DFT results

With GLLB-SC, we obtain for InAl2N3 in P-3m1, no. 164 (at 3 GPa) a calculated E_g (direct) of 4.517 eV.
With DFT (r2SCAN), we obtain for Cr2Ni in Fd-3m, no. 227 a DOS within ~0.2 eV of E_F of 0.973 states/eV per atom.
Calculations on Rb2PdTeSe in Imm2 with r2SCAN+D3(BJ)-ATM yield a heat of formation of -0.99 eV atom⁻¹.
Calculations on CaZnHf2O6 in Imm2, no. 44 with DFT (r2SCAN) yield a crystallographic density D_x of 7.595 g cm⁻³, an average nearest-neighbor distance ⟨d_NN⟩ of 2.062 Å, an a of 5.756 Å, a b-axis length of 7.828 Å, a unit-cell edge length c of 5.419 Å and an avg. NN distance at the Zn site (5 neighbors) of 2.150 Å.
With r2SCAN-L, we obtain for V2IrC in R3m a DOS within ~0.2 eV of E_F of 0.582 states/eV per atom and a ⟨v_F⟩ of 2.906 10⁵ m/s.
Calculations on SrAgO2 in P4/mmm, no. 123 ([001] axis strained uniaxially by -0.8%) with BEEF-vdW yield a lowest optical phonon frequency at Γ (imaginary shown as negative) of 78.26 cm-1.
Calculations on KGeO6I in P312, no. 149 with WC yield a cell volume per atom of 15.3 A^3/atom.
With hybrid DFT (HSE06), we obtain for ordered HfTe0.5Se0.5 in Pc, no. 7 a calculated band gap of 0.00 eV.
Calculations on InGaTe in P3m1, no. 156 ([0001] axis strained uniaxially by -2%) with vdW-DF3-opt2 yield a cell volume per atom of 28.0 A^3/atom.
With DFT (r2SCAN), we obtain for Ca3MgCuAg in I4/mmm a cell volume per atom of 26.2 A^3/atom.
Calculations on LaZnN in P42/mmc (on the lattice of LaNiN) with hybrid DFT (HSE06) yield a calculated band gap of 0.00 eV.
With OFR2, we obtain for LaRh2Si2N in I4/mmm (+3% biaxial strain in the (100) plane) a calculated band gap of 0.00 eV.
With hybrid DFT (HSE06), we obtain for Mn2Cd2SSe3 in R3m, no. 160 (remark: not the ground state) a net magnetic moment μ of 1.25 μB/atom.
With DFT (r2SCAN), we obtain for WPt3 in I4/mmm a DOS within ~0.2 eV of E_F of 0.644 states/eV per atom, a ⟨v_F⟩ of 4.482 10⁵ m/s, an orientationally averaged unscreened plasma frequency of 5.175 eV, an unscreened plasma energy in the basal plane of 5.682 eV, a c-axis Drude plasma frequency of 3.971 eV and a direction-averaged ρλ of 9.498 10⁻¹⁶ Ω m².
With hybrid DFT (HSE06), we obtain for ordered Hf0.5Ti0.5Se2 in C2/m, no. 12 (remark: doubtful: it includes the strain energy of another functional's geometry) a heat of formation of -1.39 eV atom⁻¹.
With PET-MAD-S 1.6 (machine-learned potential), we obtain for AgInTe2O8 in C2/m, no. 12 (+3% equibiaxial strain in (001), other strain components zero) (remark: doubtful: it relaxed to a cell whose proportions differ from the given one's by over 8%) a strain energy per atom of 10.99 meV atom⁻¹ and an average of the two in-plane principal stresses (tension taken as positive) of 3.506 GPa.
Calculations on BeCd3S2Te2 in Cm, no. 8 with DFT (r2SCAN) (remark: doubtful) yield a harmonic average of the effective mass of holes over crystal directions of 0.320 m₀.
In experiments on unstrained GaN (cubic, F-43m), the band gap is 3.3 eV. Calculations on zinc blende gallium nitride in F-43m, no. 216 (+1.2% [110]/[001] shear strain) with DD-r2SCANH yield a calculated band gap of 3.29 eV.
With r2SCAN+SOC, we obtain for MoWAl in Cmcm, no. 63 a DOS within ~0.2 eV of E_F of 0.513 states/eV per atom.
As measured, unstrained SiO2 (P42/mnm) has a highest zone-centre phonon of 966.2 cm⁻¹ (Raman). Calculations on β-cristobalite silica in I-42d, no. 122 ((110) in-plane biaxial strain of +1.5%) with DFT (PBEsol) (remark: without LO-TO splitting) yield a maximum zone-center phonon frequency (no LO-TO splitting) of 1109 cm-1.
Calculations on Sc6Al2CN in Fm-3m, no. 225 ([111] axis strained uniaxially by -1.2%) with hybrid DFT (HSE06) yield a calculated band gap of 0.00 eV.
With DFT (r2SCAN), we obtain for La4N2O3 in C2/m, no. 12 a cell volume per atom of 19.4 A^3/atom.
With DFT (r2SCAN), we obtain for TaCoCu4 in F-43m, no. 216 (remark: doubtful: a missing or small moment may come from starting with too little spin, or none) a crystallographic density D_x of 11.23 g cm⁻³, an average nearest-neighbor distance ⟨d_NN⟩ of 2.474 Å, an a of 6.635 Å and an avg. NN distance at the Co site (16 neighbors) of 2.780 Å.
Calculations on RuAgGaAl in F-43m, no. 216 with DFT (r2SCAN) yield a cell volume per atom of 14.5 A^3/atom.